crystal	symmetry	case	method	calculated bandgap energy [eV]	expt.
monoclinic C6H10Se6	C2	under 6 GPa pressure	rVV10	0.7	-
Ga4AlN2As3	Imm2	-	PBEsol	0.2	-
VNiAs	Pnma	-	HSE06	0.0	-
rhombohedral TaZrCN	R-3m	-	PBEsol	0.0	-
monoclinic Ca2GeF8	C2/m	cell parameters taken from Sr2GeF8	r²SCAN	6.0	-
rhombohedral TaMo2C2	R-3m	-	HSE06	0.0	-
cubic Ta2CrRu	Fm-3m	-	PBEsol+SOC	0.0	-
tetragonal SrCuSF	P4/nmm	-	WC	1.4	band gap 3.1 eV
MnS2	P42/mnm	-	HSE06	0.0	MnS2 (Pa-3): band gap 2.0 eV (approximate value quoted from Zhou et al.)
rhombohedral In3Ga4P3Sb4	R3m	uniaxial strain ε = +2.25% along [0001]	PBEsol	0.0	-
triclinic C9H9NO2	P-1	+2.4% (001) biaxial strain	rVV10	2.7	-
Ti4P5	I4/m	-	r²SCAN	0.0	-